First-principles data

Q: What does r2SCAN linear response, mean field give for monoclinic Rb2Cr3S4 in Cm, no. 8 (transition: Néel)?
A: The Néel temperature in the mean-field approximation (linear response) is 849 K.

Q: What does DFT-PBEsol give for monoclinic NaZnPO4 in P21/c, no. 14?
A: The calculated bandgap is 3.93 eV.

Task: estimate the DFT-r2SCAN result for orthorhombic ZrNiGe in Pnma, no. 62.
Answer: density 7.93 g/cm³, decomposition energy (negative if stable) 33 meV atom⁻¹, E_coh 5.56 eV/atom and total density of states (TDOS) at E_F 0.17 per eV per atom

When AgSbS2 (C2/c) is measured, the band gap is 1.7 eV (miargyrite).
Task: estimate the DFT-HSE06 result for α-AgSbS2 in C2/c.
Answer: calculated smallest direct gap 2.28 eV

Experiment gives CsEuBr3 (Pnma) a volume of 40.32 Å³/atom (299 K, diffraction).
Task: estimate the r2SCAN+rVV10 result for orthorhombic CsEuBr3 in Pnma, no. 62.
Answer: atomic volume 39.1 Å³ per atom

Q: What does DFT-r2SCAN give for Ra2LaPaO6 in P21/c?
A: The formation enthalpy is -3.51 eV/atom.

Task: estimate the DFT-r2SCAN result for cubic Li6AgCl8 in Fm-3m, no. 225.
Answer: magnetic moment per atom 0.07 Bohr magnetons per atom

Experiment gives Na3NiF6 (P21/c) a volume of 12.11 Å³/atom (diffraction).
Q: What does r2SCAN+U give for monoclinic Na3NiF6 in P21/m, no. 11?
A: The atomic volume is 12.0 Å³ per atom.

Task: estimate the DFT-r2SCAN result for NaYHg2S4 in C2/m.
Answer: shear modulus 16 GPa and Young's modulus of elasticity 41 GPa

Q: What does r2SCAN+rVV10 give for orthorhombic Be2ZnP2 in Ibam, no. 72 (non-spin-polarized)?
A: The atomic volume is 15.3 Å³ per atom.

Q: What does DFT-PBE give for hexagonal Y2Os3Pt in P63/mmc, no. 194 (non-spin-polarized)?
A: The atomic volume is 18.3 Å³ per atom.

Q: What does DFT-r2SCAN give for tetragonal Li2MnOSe in P4/mbm, no. 127?
A: The maximum magnetic moment on an individual atom is 3.87 μB, the saturation magnetisation μ_0M_s is 0.00 T and the energy by which FM order is favored over the best competing order is -134 meV per magnetic atom.

Q: What does DFT-r2SCAN give for Sr2GaTcO6 in P4/mmm?
A: The magnetic moment per atom is 0.20 Bohr magnetons per atom.

Q: What does DFT-PBE give for V7S8 in P-3m1?
A: The bulk modulus B_0 is 87 GPa.

When YInO3 (P63cm) is measured, the volume is 13.86 Å³/atom (diffraction).
Q: What does DFT-r2SCAN give for hexagonal YInO3 in P63/mmc, no. 194?
A: The atomic volume is 14.1 Å³ per atom.

Q: What does r2SCAN+U give for monoclinic V2O3F4 in Cc, no. 9?
A: The atomic volume is 15.1 Å³ per atom.

Q: What does r2SCAN+rVV10 give for monoclinic CsPbCl3 in P21/m, no. 11?
A: The formation enthalpy is -1.79 eV/atom.

Task: estimate the DFT-r2SCAN result for tetragonal Sc2Ir5BeB2 in P4/mbm, no. 127.
Answer: atomic volume 12.7 Å³ per atom

Task: estimate the DFT-HSE06 result for tetragonal Tl2SnTe5 in I4/mcm, no. 140.
Answer: calculated smallest direct gap 0.32 eV

Q: What does r2SCAN+U give for triclinic Fe8Ge3O16 in P1, no. 1?
A: The magnetic moment per atom is 0.00 Bohr magnetons per atom.

Task: estimate the rev-vdW-DF2 result for Bi3Al2Te3I2Br7 in Cm.
Answer: calculated difference between the minimum direct gap and the fundamental band gap of the freestanding monolayer 0.27 eV, ionisation energy of a free-standing layer 6.07 eV, ΔE_vac across an isolated layer 2.73 eV, calculated bandgap difference ΔE_g (isolated layer minus bulk crystal) -0.87 eV and total magnetic moment per area of an isolated single layer 0 μB per nm²

Q: What does DFT-r2SCAN give for triclinic Ag3F8 in P-1, no. 2?
A: The calculated smallest direct gap is 0.72 eV.

Q: What does DFT-HSE06 give for orthorhombic HgP2N4 in Ama2, no. 40?
A: The calculated bandgap is 3.24 eV.

Q: What does DFT-PBE give for tetragonal Mg4O(AsO4)2 in P-4m2, no. 115?
A: The atomic volume is 19.1 Å³ per atom.